Formula & Symmetry & measured & Functional & Result \\
\hline
YPS & Pnma & - & r²SCAN & gap slope with pressure -25.6 meV/GPa; computed gap slope with log volume 2.18 eV; hydrostatic bulk modulus 85.3 GPa \\
SrRuO3 & C2/m & SrRuO3 (Pnma): bulk modulus = 171.5 GPa (polycrystal, speeds of sound) & r²SCAN & gap slope with pressure 0.0 meV/GPa; computed gap slope with log volume 0.00 eV; computed least direct gap slope with log volume -0.45 eV; hydrostatic bulk modulus 130 GPa \\
beta-AgI & - & bulk modulus = 24 GPa (295 K) & r2SCAN+rVV10 & gap slope with pressure -0.3 meV/GPa; computed gap slope with log volume 0.01 eV; computed least direct gap slope with log volume 0.01 eV; hydrostatic bulk modulus 32.0 GPa \\
CaHPO3·H2O & P2_1/c & - & r2SCAN+rVV10 & gap slope with pressure 133 meV/GPa; computed gap slope with log volume -6.39 eV; computed least direct gap slope with log volume -6.46 eV; hydrostatic bulk modulus 48.0 GPa \\
CaMoN3 & C2/m & - & r²SCAN & gap slope with pressure 7.7 meV/GPa; computed gap slope with log volume -0.84 eV; computed least direct gap slope with log volume -1.13 eV; hydrostatic bulk modulus 109 GPa \\
ScNb3(PO4)6 & R3 & - & r²SCAN & gap slope with pressure 40.9 meV/GPa; computed gap slope with log volume -2.59 eV; computed least direct gap slope with log volume -2.88 eV; hydrostatic bulk modulus 63.4 GPa \\
C28H18N6O10Zn2 & P-1 & - & r2SCAN+rVV10 & gap slope with pressure -96.6 meV/GPa; computed gap slope with log volume 1.96 eV; computed least direct gap slope with log volume 1.96 eV; hydrostatic bulk modulus 20.3 GPa \\
MgSc2O4 & Fd-3m & - & r²SCAN & gap slope with pressure 5.4 meV/GPa; computed gap slope with log volume -0.84 eV; computed least direct gap slope with log volume -0.84 eV; hydrostatic bulk modulus 156 GPa \\
Al2SiO5 & Pnnm & bulk modulus = 162 GPa (andalusite, single crystal, 298 K, adiabatic) & r²SCAN & gap slope with pressure 24.6 meV/GPa; computed gap slope with log volume -3.82 eV; computed least direct gap slope with log volume -3.82 eV; hydrostatic bulk modulus 156 GPa \\
Ag2Zn(CO3)2 & R-3 & - & r²SCAN & gap slope with pressure 27.1 meV/GPa; computed gap slope with log volume -2.56 eV; computed least direct gap slope with log volume -1.74 eV; hydrostatic bulk modulus 94.5 GPa \\
Rb(H2SeO3)(HSeO3) & P2_12_12_1 & - & r²SCAN & gap slope with pressure -49.1 meV/GPa; computed gap slope with log volume 0.91 eV; computed least direct gap slope with log volume 0.83 eV; hydrostatic bulk modulus 18.5 GPa \\
CaZrIrO6 & P-31c & - & r²SCAN & gap slope with pressure -10.1 meV/GPa; computed gap slope with log volume 0.93 eV; computed least direct gap slope with log volume 0.89 eV; log moment slope with log volume 0.12; hydrostatic bulk modulus 92.7 GPa \\
Ca8In2SiN4 & Ibam & - & r²SCAN & gap slope with pressure 26.4 meV/GPa; computed gap slope with log volume -1.25 eV; computed least direct gap slope with log volume -0.08 eV; hydrostatic bulk modulus 47.2 GPa \\
CaLaV2O6 & Pm & - & r2SCAN+U & gap slope with pressure -13.0 meV/GPa; computed gap slope with log volume 2.42 eV; computed least direct gap slope with log volume 1.59 eV; log moment slope with log volume 0.36; hydrostatic bulk modulus 186 GPa \\
CuHfF6 & Fm-3m & - & r²SCAN & gap slope with pressure -18.1 meV/GPa; computed gap slope with log volume 1.60 eV; computed least direct gap slope with log volume 1.35 eV; log moment slope with log volume -0.02; hydrostatic bulk modulus 88.3 GPa \\
Sc4O4Se3 & Amm2 & - & r²SCAN & gap slope with pressure 13.3 meV/GPa; computed gap slope with log volume -1.40 eV; computed least direct gap slope with log volume -1.34 eV; hydrostatic bulk modulus 106 GPa \\
InAlS3 & Cmc2_1 & - & r2SCAN+rVV10 & gap slope with pressure -88.6 meV/GPa; computed gap slope with log volume 3.36 eV; computed least direct gap slope with log volume 1.66 eV; hydrostatic bulk modulus 37.9 GPa \\
Rb4Au2BiSb & Amm2 & - & r2SCAN+rVV10 & gap slope with pressure -27.8 meV/GPa; computed gap slope with log volume 0.46 eV; computed least direct gap slope with log volume 0.46 eV; hydrostatic bulk modulus 16.7 GPa \\
VB2O4 & C2/c & - & r2SCAN+U & gap slope with pressure 12.5 meV/GPa; computed gap slope with log volume -2.52 eV; computed least direct gap slope with log volume -2.61 eV; log moment slope with log volume 0.37; hydrostatic bulk modulus 202 GPa \\
V2O3F2 & P-1 & - & r2SCAN+U & gap slope with pressure -60.6 meV/GPa; computed gap slope with log volume 3.88 eV; computed least direct gap slope with log volume 3.38 eV; log moment slope with log volume -0.07; hydrostatic bulk modulus 64.0 GPa \\
MnGeOTe & P2_1/m & - & r²SCAN & gap slope with pressure 19.2 meV/GPa; computed gap slope with log volume -0.68 eV; computed least direct gap slope with log volume -0.30 eV; log moment slope with log volume 0.21; hydrostatic bulk modulus 35.5 GPa \\
MgVP2O7 & P2_1/c & - & r2SCAN+U & gap slope with pressure -8.9 meV/GPa; computed gap slope with log volume 1.11 eV; computed least direct gap slope with log volume 1.11 eV; log moment slope with log volume 0.06; hydrostatic bulk modulus 124 GPa \\
SrCuPdF6 & P312 & - & r²SCAN & gap slope with pressure -9.1 meV/GPa; computed gap slope with log volume 0.61 eV; computed least direct gap slope with log volume 0.43 eV; log moment slope with log volume 0.02; hydrostatic bulk modulus 66.6 GPa \\
KCaBr3 & Pnma & - & r2SCAN+rVV10 & gap slope with pressure 137 meV/GPa; computed gap slope with log volume -2.90 eV; computed least direct gap slope with log volume -2.90 eV; hydrostatic bulk modulus 21.1 GPa \\
CaMo2O7 & P21 & - & r²SCAN & gap slope with pressure -2.1 meV/GPa; computed gap slope with log volume 0.05 eV; computed least direct gap slope with log volume 0.08 eV; hydrostatic bulk modulus 22.0 GPa \\
rock-salt CsBr & - & CsBr (CsCl structure, Pm-3m): pressure slope of the gap = 150 meV/GPa (from exciton energy shift); CsBr (Pm-3m): bulk modulus = 16.7 GPa & r2SCAN+rVV10 & gap slope with pressure 192 meV/GPa; computed gap slope with log volume -2.66 eV; computed least direct gap slope with log volume -2.66 eV; hydrostatic bulk modulus 13.9 GPa \\
Sr3TiV2O9 & C2 & - & r2SCAN+U & gap slope with pressure -25.4 meV/GPa; computed gap slope with log volume 4.45 eV; computed least direct gap slope with log volume 3.97 eV; log moment slope with log volume 0.85; hydrostatic bulk modulus 175 GPa \\
Ca2AsI & R-3m & - & r2SCAN+rVV10 & gap slope with pressure -84.3 meV/GPa; computed gap slope with log volume 2.97 eV; computed least direct gap slope with log volume 2.54 eV; hydrostatic bulk modulus 35.2 GPa \\
RuAsTe & P21/c & - & r²SCAN & gap slope with pressure 7.0 meV/GPa; computed gap slope with log volume -0.90 eV; computed least direct gap slope with log volume -0.80 eV; hydrostatic bulk modulus 130 GPa \\
MgZnTe2 & P-4m2 & - & r2SCAN+rVV10 & gap slope with pressure 78.3 meV/GPa; computed gap slope with log volume -3.49 eV; computed least direct gap slope with log volume -3.49 eV; hydrostatic bulk modulus 44.6 GPa \\
SrGeV2O8 & C2/c & - & r²SCAN & gap slope with pressure 24.3 meV/GPa; computed gap slope with log volume -1.60 eV; computed least direct gap slope with log volume -1.03 eV; hydrostatic bulk modulus 66.1 GPa \\
K3BS3O12 & Ibca & - & r²SCAN & gap slope with pressure 94.7 meV/GPa; computed gap slope with log volume -2.73 eV; computed least direct gap slope with log volume -2.73 eV; hydrostatic bulk modulus 28.8 GPa \\